At the r²SCAN level, Al5C3N (#186) shows a ΔEf of -0.48 eV/atom.

According to r²SCAN+U, Y23Fe8SbO48 (#1) has a ΔEf of -3.31 eV/atom.

At the r²SCAN+rVV10 level, Lu3AsS3 (Pm-3m) shows a G-modulus of 61 GPa and a Young's modulus of 147 GPa.

According to r²SCAN, Zr5Sn3 (P63/mcm) has a G-modulus of 59 GPa and a Young's modulus of 151 GPa.

At the r²SCAN level, NbVO5 (niobium vanadium oxide) (#62) shows an elongation ratio of the Wulff shape of 1.22, a flatness of the equilibrium crystal shape of 1.07, a percentage area of the main crystallographic form in the equilibrium habit of 60 %, a Wulff-shape surface energy Σγ_hkl A_hkl/ΣA_hkl of 0.53 J/m^2, a formation energy of a 5 nm nanoparticle of -2.638 eV/atom and a sphericity of the Wulff shape of 0.82.

According to r²SCAN, the (0001) facet of α-Bi2Te3 has an ionization energy of 5.67 eV. In the lab, Bi2Te3 (R-3m) shows an ionisation energy of 5.3 eV (photoemission threshold).

According to r²SCAN, Ga8SbAs7 (F-43m) has a V/N of 23.5 Å³/atom.

At the r²SCAN+U level, CaCu2O3 (calcium copper oxide) (#59) shows a largest atom-resolved magnetic moment of 0.60 μ_B, a spontaneous magnetization of 0.00 T and an energy of the lowest non-ferromagnetic order relative to the ferromagnetic state of -121 meV per magnetic atom. In experiments on it, the ordered moment is 0.2 μB (for Cu).